Computed values

crystal & space group & system & measured & functional & result \\
\hline
intermetallic NiRuCu2 & I4/mmm & - & - & PBEsol & density of states within about 0.2 eV of the Fermi level 1.182 states/eV per atom; mean Fermi velocity 1.885 10⁵ m/s; spin polarisation near the Fermi level -49.59 %; shear modulus (Hill average) 66.56 GPa; Young's modulus (Hill average) 180.9 GPa; elastic constant C11 263.4 GPa \\
intermetallic YAu2 & I4/mmm & - & - & LDA & density of states within about 0.2 eV of the Fermi level 0.352 states/eV per atom; mean Fermi velocity 6.556 10⁵ m/s \\
InAlNSb & R3m & - & - & PBE & density of states within about 0.2 eV of the Fermi level 0.225 states/eV per atom \\
CsCl-type TaMo & - & - & - & PBEsol & density of states within about 0.2 eV of the Fermi level 0.580 states/eV per atom; mean Fermi velocity 8.100 10⁵ m/s; Drude plasma energy (mean over directions) 8.197 eV; resistivity times mean free path, ρλ (mean over directions) 6.639 10⁻¹⁶ Ω m² \\
L10 TiAl & - & at 2 GPa & - & vdW-DF-cx & density of states within about 0.2 eV of the Fermi level 0.898 states/eV per atom; mean Fermi velocity 3.698 10⁵ m/s; Drude plasma energy (mean over directions) 4.940 eV; Drude plasma energy (in the basal plane) 5.118 eV; Drude plasma energy (along c) 4.563 eV; resistivity times mean free path, ρλ (mean over directions) 8.623 10⁻¹⁶ Ω m² \\
hexagonal close-packed Mg & - & - & - & PBE & density of states within about 0.2 eV of the Fermi level 0.430 states/eV per atom; mean Fermi velocity 9.420 10⁵ m/s \\
CsCl-type CoAl & - & at 15 GPa & - & WC & density of states within about 0.2 eV of the Fermi level 0.362 states/eV per atom; mean Fermi velocity 3.508 10⁵ m/s; Drude plasma energy (mean over directions) 4.204 eV; resistivity times mean free path, ρλ (mean over directions) 16.51 10⁻¹⁶ Ω m² \\
NbAlC & P4/nmm & - & - & PBEsol & density of states within about 0.2 eV of the Fermi level 0.432 states/eV per atom \\
iridium sulfide IrS2 & P42/mnm & - & - & SCAN & density of states within about 0.2 eV of the Fermi level 0.803 states/eV per atom \\
yttrium silicide YSi2 & R-3m & on the lattice of CaSi2 & - & r2SCAN & density of states within about 0.2 eV of the Fermi level 0.432 states/eV per atom; mean Fermi velocity 5.676 10⁵ m/s; Drude plasma energy (mean over directions) 4.219 eV; Drude plasma energy (along c) 3.131 eV; resistivity times mean free path, ρλ (mean over directions) 16.89 10⁻¹⁶ Ω m²; resistivity times mean free path, ρλ (in the basal plane) 14.18 10⁻¹⁶ Ω m² \\
L12 Pt3Sn & Pm-3m & at 12 GPa & - & PBEsol & density of states within about 0.2 eV of the Fermi level 0.295 states/eV per atom; mean Fermi velocity 3.261 10⁵ m/s; shear modulus (Hill average) 86.18 GPa; Young's modulus (Hill average) 235.5 GPa; elastic constant C11 382.9 GPa; elastic constant C12 249.2 GPa \\
HfTiGe2 & P4/mmm & - & - & PBE & density of states within about 0.2 eV of the Fermi level 0.287 states/eV per atom; mean Fermi velocity 3.567 10⁵ m/s \\
intermetallic TiCoAg2 & P4mm & on the lattice of TiCoCu2 & - & PBE & density of states within about 0.2 eV of the Fermi level 0.499 states/eV per atom; mean Fermi velocity 3.456 10⁵ m/s \\
rutile RuO2 & - & at 1.5 GPa & - & optB88-vdW & density of states within about 0.2 eV of the Fermi level 0.554 states/eV per atom \\
Ta2NbCN2 & P-6m2 & - & - & PBE & density of states within about 0.2 eV of the Fermi level 0.392 states/eV per atom \\
Cu2MoRu & P4/mmm & on the lattice of Ti2MoRu & - & PBE & density of states within about 0.2 eV of the Fermi level 1.083 states/eV per atom; mean Fermi velocity 3.283 10⁵ m/s \\
α-Ti & - & at 5 GPa & - & PBE & density of states within about 0.2 eV of the Fermi level 1.040 states/eV per atom; mean Fermi velocity 2.656 10⁵ m/s \\
lanthanum selenide LaSe & Fm-3m & on the lattice of LaTe & - & PBEsol & density of states within about 0.2 eV of the Fermi level 0.795 states/eV per atom; mean Fermi velocity 5.348 10⁵ m/s; Drude plasma energy (mean over directions) 4.629 eV; resistivity times mean free path, ρλ (mean over directions) 13.29 10⁻¹⁶ Ω m² \\
tantalum vanadium carbide TaVC2 & R3m & - & - & PBE & density of states within about 0.2 eV of the Fermi level 0.546 states/eV per atom; mean Fermi velocity 3.414 10⁵ m/s; Drude plasma energy (mean over directions) 4.197 eV; Drude plasma energy (in the basal plane) 4.396 eV; Drude plasma energy (along c) 3.768 eV; resistivity times mean free path, ρλ (mean over directions) 11.15 10⁻¹⁶ Ω m² \\
theta-TaN & - & +4.5% uniaxial strain along [0001] & - & LDA & density of states within about 0.2 eV of the Fermi level 0.034 states/eV per atom; energy relative to the unstrained cell 50.66 meV/atom; uniaxial stress, positive in tension 34.12 GPa \\
WAs & I41md & on the lattice of NbAs & - & LDA & density of states within about 0.2 eV of the Fermi level 0.684 states/eV per atom; mean Fermi velocity 3.884 10⁵ m/s \\
cubic Laves phase YPt2 & - & on the lattice of LaPt2 & - & PBE & density of states within about 0.2 eV of the Fermi level 0.588 states/eV per atom \\
B2 NiAl & Pm-3m & - & - & MS2 & density of states within about 0.2 eV of the Fermi level 0.418 states/eV per atom; mean Fermi velocity 6.929 10⁵ m/s \\
HfZr2CN2 & P-3m1 & - & - & PBEsol & density of states within about 0.2 eV of the Fermi level 0.284 states/eV per atom; shear modulus (Hill average) 174.8 GPa; Young's modulus (Hill average) 427.5 GPa; elastic constant C11 483.6 GPa; elastic constant C12 133.1 GPa; elastic constant C13 157.8 GPa \\
hexagonal close-packed Li & - & - & Li (Im-3m): plasma energy = 6.4 eV (by fitting optical data), plasma energy = 6.4 eV (Drude fit to optical data) & RPBE & density of states within about 0.2 eV of the Fermi level 0.492 states/eV per atom; mean Fermi velocity 7.722 10⁵ m/s; Drude plasma energy (mean over directions) 6.433 eV; Drude plasma energy (in the basal plane) 6.341 eV; Drude plasma energy (along c) 6.614 eV; resistivity times mean free path, ρλ (mean over directions) 9.957 10⁻¹⁶ Ω m² \\
WC-type NbN & P-6m2 & +2% uniaxial strain along [11-20], other dimensions held & - & r2SCAN & density of states within about 0.2 eV of the Fermi level 0.082 states/eV per atom; energy relative to the unstrained cell 7.717 meV/atom; uniaxial stress, positive in tension 11.23 GPa \\
hcp Y & P63/mmc & +1.5% biaxial strain in the (0001) plane & - & PBEsol & density of states within about 0.2 eV of the Fermi level 1.896 states/eV per atom; mean Fermi velocity 2.722 10⁵ m/s; Drude plasma energy (mean over directions) 4.134 eV; Drude plasma energy (in the basal plane) 3.446 eV; Drude plasma energy (along c) 5.247 eV; resistivity times mean free path, ρλ (mean over directions) 10.12 10⁻¹⁶ Ω m² \\
tantalum phosphide TaP & P63/mmc & on the lattice of VP & - & PBEsol & density of states within about 0.2 eV of the Fermi level 0.302 states/eV per atom; Drude plasma energy (mean over directions) 4.032 eV; Drude plasma energy (in the basal plane) 3.972 eV; Drude plasma energy (along c) 4.149 eV; resistivity times mean free path, ρλ (mean over directions) 16.59 10⁻¹⁶ Ω m²; resistivity times mean free path, ρλ (in the basal plane) 16.66 10⁻¹⁶ Ω m² \\
intermetallic TiNb3 & P4/mmm & on the lattice of TiW3 & - & PBEsol & density of states within about 0.2 eV of the Fermi level 1.546 states/eV per atom; mean Fermi velocity 4.209 10⁵ m/s; Drude plasma energy (mean over directions) 8.097 eV; Drude plasma energy (in the basal plane) 8.362 eV; Drude plasma energy (along c) 7.539 eV; resistivity times mean free path, ρλ (mean over directions) 4.008 10⁻¹⁶ Ω m² \\
CsCl-type ScAg & - & - & - & PBEsol & density of states within about 0.2 eV of the Fermi level 0.822 states/eV per atom; Drude plasma energy (mean over directions) 5.033 eV; resistivity times mean free path, ρλ (mean over directions) 10.21 10⁻¹⁶ Ω m² \\
intermetallic PtCu3 & Pm-3m & - & - & RPBE & density of states within about 0.2 eV of the Fermi level 0.394 states/eV per atom; mean Fermi velocity 5.796 10⁵ m/s \\
NbTiCN & P3m1 & - & NbTiCN (alloy, Fm-3m): Young's modulus = 460 GPa (sound velocity) & PBEsol & density of states within about 0.2 eV of the Fermi level 0.737 states/eV per atom; mean Fermi velocity 2.504 10⁵ m/s; shear modulus (Hill average) 117.7 GPa; Young's modulus (Hill average) 309.3 GPa; elastic constant C11 499.4 GPa; elastic constant C12 174.3 GPa \\